{"compound": "orthorhombic arsenic", "system": "2D sheet, 2 layers", "method": "DFT (LDA)", "remark": "doubtful", "electronic DOS in a window of about ±0.2 eV centered on the Fermi energy [states/eV per atom]": 0.049}
{"compound": "MgSc7 intermetallic", "space_group": "No. 187", "method": "DFT (LDA)", "ΔHf [eV per atom]": 0.03}
{"compound": "LaTaO4", "space_group": "C2/c", "system": "(010) surface, 11.4 Å film", "method": "DFT-PBEsol", "E_vac − E_CBM [eV]": 2.99}
{"compound": "CuPt-ordered InGaSb2", "system": "(11-20)-oriented surface, 6.7 Å film", "method": "r²SCAN+D4", "theoretical minimum direct band gap [eV]": 0.611, "observed": "bulk Ga0.5In0.5Sb (alloy, F-43m): band gap 0.43 eV"}
{"compound": "cadmium aluminum sulfide", "space_group": "No. 141", "system": "chlorine incorporated on the sulfur sublattice, 1 in 16", "method": "DFT-PBEsol", "substitution energy E_sub [eV]": 1.04}
{"compound": "wurtzite cadmium(II) telluride", "system": "(10-10)-oriented surface, 3.9 Å film", "method": "HSE06@PBE", "E_vac − E_CBM [eV]": 3.13, "observed": "CdTe (zinc blende, F-43m): electron affinity 4.28 eV (300 K)"}
{"compound": "SnGe2SiO8", "space_group": "P-1", "method": "DFT-PBEsol", "ΔHf [eV per atom]": -1.98}
{"compound": "Hg2TeSe", "space_group": "No. 115", "method": "DFT-PBEsol", "remark": "doubtful", "Voigt–Reuss–Hill shear modulus [GPa]": 11.86, "VRH-averaged elastic modulus E [GPa]": 32.79, "Hill-averaged Poisson ratio": 0.382, "longitudinal sound speed in the polycrystalline material [km s⁻¹]": 2.794, "aggregate shear-wave velocity VS [km s⁻¹]": 1.222, "Debye temperature (elastic) [K]": 129.7}
{"compound": "Fe7Co", "space_group": "Im-3m", "system": "neutral Fe-on-Co antisite, 32-atom cell", "method": "optB86b-vdW", "electronic DOS in a window of about ±0.4 eV centered on the Fermi energy [states/eV per atom]": 0.861, "spin polarization near the Fermi level [%]": 16.53, "total magnetic moment per cell [Bohr magnetons]": 72.68, "maximum spin magnetic moment on a single atom [Bohr magnetons]": 2.397}
{"compound": "CuPt-ordered Ga2AsSb", "method": "RPBE", "remark": "doubtful", "electronic DOS in a window of about ±0.2 eV centered on the Fermi energy [states/eV per atom]": 0.026}
{"compound": "LiZrNbCu intermetallic", "space_group": "No. 25", "system": "(010)-oriented surface, 6.5 Å film", "method": "DFT-PBE", "surface energy γ [J/m2]": 1.40}
{"compound": "indium monobismuthide", "space_group": "No. 216", "method": "WC", "volume [Å³ per atom]": 38.5, "observed": "InBi (P4/nmm): volume 29.88 Å³/atom (diffraction)"}
{"compound": "titanium monosilicide", "space_group": "No. 65", "system": "(100)-oriented surface, 7.3 Å film", "method": "DFT (LDA)", "work function φ [eV]": 4.14}
{"compound": "tin silicide SnSi3", "space_group": "No. 160", "system": "(11-20)-oriented surface, 8.1 Å film, hydrogen-capped", "method": "HSE06@PBE", "valence band maximum below the vacuum level [eV]": 4.99}
{"compound": "sodium copper fluoride Na2CuF4", "space_group": "No. 14", "system": "(010)-oriented surface, 4.6 Å film", "method": "DFT-PBEsol", "E_vac − E_CBM [eV]": 4.33}
{"compound": "tin lead selenide SnPbSe2", "space_group": "No. 123", "system": "neutral antisite lead on the selenium sublattice (next to 4 Pb and 2 Sn), 32-atom cell", "method": "DFT-PBEsol", "mean outward NN displacement Δr around the defect [Å]": 0.075, "displacement d_max of the most displaced host atom [Å]": 0.076}
{"compound": "Bi4SeS4Te", "space_group": "No. 8", "method": "DFT (LDA)", "remark": "doubtful: it includes the strain energy of another functional's geometry", "ΔE_mix vs. C2/m Bi4Se5Te and C2/m Bi4S5Te [meV/atom]": 3.367}
{"compound": "SrCaTi2O6", "space_group": "Fm-3m", "method": "DFT (LDA)", "Voigt–Reuss–Hill shear modulus [GPa]": 126.6, "VRH-averaged elastic modulus E [GPa]": 315.0, "Hill-averaged Poisson ratio": 0.244, "longitudinal sound speed in the polycrystalline material [km s⁻¹]": 8.925, "aggregate shear-wave velocity VS [km s⁻¹]": 5.194, "Debye temperature (elastic) [K]": 764.5}
{"compound": "Ga4AlAs4Sb", "space_group": "No. 44", "system": "(100)-oriented surface, 8.3 Å film", "method": "DFT-PBEsol", "valence band maximum below the vacuum level [eV]": 4.74}
{"compound": "Cs2BrCl", "space_group": "P4/mmm", "method": "HSE06@PBE", "theoretical energy band gap [eV]": 6.00}
{"compound": "BaCaZr2O6", "space_group": "Imm2", "system": "(100) surface, 8.9 Å film", "method": "rigid-ion Morse (force field)", "surface energy γ [J/m2]": 2.01}
{"compound": "K2Sb2ZrS6", "space_group": "No. 147", "system": "neutral antisite sulfur on the antimony sublattice, 33-atom cell", "method": "DFT-r2SCAN", "total magnetic moment per cell [Bohr magnetons]": 1, "maximum spin magnetic moment on a single atom [Bohr magnetons]": 0.183}
{"compound": "2H-carborundum", "space_group": "No. 186", "system": "antimony incorporated on the silicon sublattice, under -0.75% of biaxial strain in the (0001) plane, 5.56% Sb", "method": "DFT-r2SCAN", "theoretical largest energy gap near the Fermi level [eV]": 2.296, "theoretical electronic gap between occupied and empty levels [eV]": 0.000, "observed": "undoped SiC (2H, P63mc): band gap 3.2 eV"}
{"compound": "InAl3 intermetallic", "system": "film with its surfaces parallel to the (0001) planes, about 8 Å thick", "method": "MS2", "work function φ [eV]": 3.95}
{"compound": "InB2P2As", "space_group": "No. 119", "system": "tellurium incorporated on the phosphorus sublattice, 1 in 10", "method": "PET-OMat-S (machine-learned potential)", "substitution energy E_sub [eV]": 1.59}
{"compound": "titanium niobium nitride Ti3Nb2N5", "space_group": "No. 71", "system": "(001)-oriented surface, 7.6 Å film", "method": "LDA (VWN)", "remark": "doubtful: it includes the strain energy of another functional's geometry", "surface energy γ [J/m2]": 3.06}
{"compound": "scandium bismuth iron oxide ScBi2FeO6", "space_group": "No. 146", "system": "tin incorporated on the iron sublattice, 1 in 4", "method": "DFT-HSE06", "remark": "not the ground state", "theoretical largest energy gap near the Fermi level [eV]": 2.773, "theoretical electronic gap between occupied and empty levels [eV]": 0.000, "total magnetic moment per cell [Bohr magnetons]": 14, "maximum spin magnetic moment on a single atom [Bohr magnetons]": 3.824}
{"compound": "FeNi intermetallic", "space_group": "No. 187", "system": "(11-20)-oriented surface, 6.3 Å film", "method": "DFT-PBE", "theoretical energy band gap [eV]": 0.00}
{"compound": "thiogallate-type cadmium aluminum selenide", "system": "neutral cadmium self-interstitial, 35-atom cell, from the pure elements", "method": "optB86b-vdW", "remark": "doubtful: it includes the strain energy of another functional's geometry", "ΔEf [eV]": 2.86}
{"compound": "indium monobromide", "space_group": "No. 63", "system": "mercury incorporated on the indium sublattice, 1 in 12", "method": "MACE-MPA-0 (machine-learned potential)", "remark": "doubtful: it relaxed to a cell whose proportions differ from the given one's by over 8%", "substitution energy E_sub [eV]": 0.60}
{"compound": "PtSSe", "space_group": "No. 11", "system": "2D sheet, 2 layers", "method": "vdW-DF-cx", "valence band maximum below the vacuum level [eV]": 5.25}
{"compound": "NbMo3S8", "space_group": "Pmm2", "system": "neutral S vacancy (site 3 of 4), 24-atom cell, from the pure elements", "method": "PET-OMat-S (machine-learned potential)", "remark": "doubtful: it includes the strain energy of another functional's geometry", "ΔEf [eV]": 2.50}